Calculations on SrGaN (space group P4/nmm, tetragonal) (uniaxial strain ∥ [100]: -2%) with GGA-PBEsol yield a volume per atom of 18.0 Å³ per atom. With r²SCAN, we obtain for TiGaN2 (space group R3m) a volume per atom of 11.7 Å³ per atom. Calculations on HfZrCo₂Zn (space group Imm2, orthorhombic) (uniaxial strain ∥ [010]: +1.5%) with OFR2 yield a volume per atom of 15.2 Å³ per atom. As measured, GaP (F-43m) at ambient pressure has a volume of 20.24 Å³/atom (diffraction). With r²SCAN, we obtain for wurtzite GaP (under 2 GPa pressure) a volume per atom of 19.8 Å³ per atom. In the lab, RhSn2 (I4/mcm) shows a volume of 19.25 Å³/atom (diffraction). Calculations on RhSn₂ (space group I4/mcm, tetragonal) with GGA-PBEsol yield a volume per atom of 19.4 Å³ per atom. With AM05, we obtain for Ga₄As₃Sb (space group I4̄2m, tetragonal) a volume per atom of 24.7 Å³ per atom. Calculations on Cd₂Zn₃S₃Se₂ (space group Imm2, orthorhombic) ((010) in-plane biaxial strain of +3%) with MACE-MPA-0+D3(BJ) (machine-learned potential) yield a volume per atom of 23.8 Å³ per atom. Experiment gives WN (P-6m2) a volume of 10.23 Å³/atom (diffraction). With LDA, we obtain for delta-WN (space group P-6m2) a volume per atom of 9.8 Å³ per atom. With LDA, we obtain for In2Al2AsSb3 (space group P-4m2) a volume per atom of 29.8 Å³ per atom. Experiment gives PbS (Fm-3m) a volume of 25.91 Å³/atom (150 K, diffraction). With PET-MAD-S 1.6 (machine-learned potential), we obtain for B1 PbS a volume per atom of 26.8 Å³ per atom. With PBEsol+SOC, we obtain for Be2Ge2P3Sb (space group C2) a volume per atom of 18.9 Å³ per atom. With r²SCAN, we obtain for Mg₃ZnO₄ (space group Pm3̄m, cubic) (under 5 GPa pressure) a volume per atom of 9.1 Å³ per atom. With optB88-vdW, we obtain for Ta₂WSnSe₈ (space group P3m1, trigonal) a volume per atom of 23.5 Å³ per atom. Calculations on K₂LaBiTe₄ (space group P2/m, monoclinic) with WC yield a volume per atom of 36.9 Å³ per atom. Calculations on Hg₄Se₃Te (space group P3m1, trigonal) with GGA-PBEsol yield a volume per atom of 30.2 Å³ per atom. Calculations on MgZrIrNi (space group F4̄3m, cubic) with HISS yield a volume per atom of 15.6 Å³ per atom. Calculations on CaHg₂Zn₂Te₅ (space group R3m, rhombohedral) with GGA-PBEsol yield a volume per atom of 33.1 Å³ per atom. Calculations on CN (space group Pnnm, orthorhombic) with LDA yield a volume per atom of 6.0 Å³ per atom. Calculations on Mg10GdY (space group C2/m) with r²SCAN yield a volume per atom of 24.6 Å³ per atom. With PET-OMat-S (machine-learned potential), we obtain for GaInSSe (space group R3m, rhombohedral) a volume per atom of 23.6 Å³ per atom. With r²SCAN, we obtain for Al₂TeSe₄ (space group I4/m, tetragonal) (uniaxial strain ∥ [110]: -1%) a volume per atom of 26.7 Å³ per atom. Calculations on LaYBi (space group Fmmm) with HISS yield a volume per atom of 31.1 Å³ per atom. With LDA, we obtain for AuCuIn₄ (space group P4/mmm, tetragonal) a volume per atom of 21.0 Å³ per atom. Calculations on Ir₄P₄Te₃S (space group R3, rhombohedral) ((0001) in-plane biaxial strain of +1.5%) with HSE yield a volume per atom of 17.9 Å³ per atom.